Calculations on C18H34N4NiO14 (P-1, triclinic) with r²SCAN+rVV10 yield a Ni local moment of 1.68 μ_B.
Calculations on Li3Mn2Se6Zr (C2/m, monoclinic) with r²SCAN yield a Mn local moment of 4.22 μ_B and a Zr local moment of 0.06 μ_B.
Calculations on EuKO8S2 (P-3m1, trigonal) with r²SCAN yield a Eu local moment of 5.98 μ_B.
Calculations on Ag2AuBr8Pb (P2/m, monoclinic) with r²SCAN+rVV10 yield an Ag local moment of 0.16 μ_B and an Au local moment of 0.08 μ_B.
Calculations on Co6NbTa6 (R-3m, rhombohedral) with r²SCAN yield a Nb local moment of -0.03 μ_B.
Calculations on Hf3NbV8 (R3m) with r²SCAN yield a Nb local moment of -0.18 μ_B.
Calculations on K2O6PuRb3 (C2/m, monoclinic) with r²SCAN yield a Pu local moment of 1.21 μ_B.
Calculations on MnRuZr2 (Fm-3m, cubic) with r²SCAN yield a Zr local moment of -0.42 μ_B, a Mn local moment of 3.38 μ_B and a Ru local moment of 0.36 μ_B.
With r²SCAN, we obtain for FeHf2Zn (P4/mmm, tetragonal) a Hf local moment of -0.27 μ_B, a Fe local moment of 1.64 μ_B and a Zn local moment of -0.04 μ_B.
Calculations on AgBr6CeFr2 (Fm-3m, cubic) with r²SCAN+U yield a Ce local moment of 1.01 μ_B.
Calculations on Ac2NpO6 (Pnnm, orthorhombic) with r²SCAN yield a Np local moment of 0.99 μ_B.
Calculations on Co2CuHf4Ir (R-3m, rhombohedral) with r²SCAN yield a Co local moment of 1.54 μ_B, an Ir local moment of 0.19 μ_B and a Cu local moment of -0.06 μ_B.
With r²SCAN, we obtain for Fe5Ti (Cmmm, orthorhombic) a Ti local moment of -1.04 μ_B.
Calculations on As2N3Sr8 (C2/m, monoclinic) with r²SCAN+rVV10 yield an As local moment of 0.03 μ_B.
Calculations on MnPt6Sc (P4/mmm, tetragonal) with r²SCAN yield a Mn local moment of 4.11 μ_B.
With r²SCAN, we obtain for FeMnV6 (P4/mmm, tetragonal) a Mn local moment of 1.80 μ_B and a Fe local moment of 1.81 μ_B.
With r²SCAN+rVV10, we obtain for Na4Np3Se8Y (R-3m, rhombohedral) a Np local moment of 3.73 μ_B.
With r²SCAN+rVV10, we obtain for C20H26CoF8N4O10 (P-1, triclinic) a Co local moment of 2.60 μ_B.
With r²SCAN, we obtain for FeMn4Ta5 (P4/mmm, tetragonal) a Fe local moment of 1.41 μ_B.
Calculations on In3MnS8Tl4 (R-3m, rhombohedral) with r²SCAN yield a Mn local moment of 4.03 μ_B.
Calculations on CuO6PtSr2 (P21/c, monoclinic) with r²SCAN+U yield a Cu local moment of 0.73 μ_B and a Pt local moment of 0.57 μ_B.
With r²SCAN+rVV10, we obtain for AgBr6LiNp (P-31c, trigonal) a Np local moment of 2.98 μ_B.
Calculations on Y3Fe4CmO12 (Pm, monoclinic) with r²SCAN+U yield a magnetic moment per Cm site of 6.35 μ_B.
Calculations on Eu3WO6(BO3) (P63) with r²SCAN yield a Eu local moment of 5.96 μ_B.
Calculations on Ba2GdPaO6 (Fm-3m) with r²SCAN yield a Gd local moment of 6.83 μ_B.
Calculations on La4SnBi2 (I-42d) with r²SCAN+rVV10 yield a La local moment of 0.19 μ_B and a Sn local moment of -0.05 μ_B.
Calculations on Ba4CuRe2O12 (C2/m) with r²SCAN yield a Cu local moment of 0.69 μ_B.
With r²SCAN, we obtain for Co4IrTi (F-43m, cubic) a Ti local moment of -0.65 μ_B, a Co local moment of 1.90 μ_B and an Ir local moment of 0.65 μ_B.
With r²SCAN+U, we obtain for CsEuFeO3 (Cmcm, orthorhombic) a Eu local moment of 6.40 μ_B and a Fe local moment of -3.52 μ_B.
With r²SCAN, we obtain for spinel manganese thiochromite (Fd-3m, cubic) a Cr local moment of 2.79 μ_B and a S local moment of -0.06 μ_B. Experiment gives it an ordered moment of 3 μB (for Cr, at 4.2 K, by neutron diffraction).
With r²SCAN+rVV10, we obtain for C30H14CuF8O4 (P-1, triclinic) a Cu local moment of 0.65 μ_B.
With r²SCAN, we obtain for FeNi5Pt6 (Cmmm, orthorhombic) a Fe local moment of 3.41 μ_B.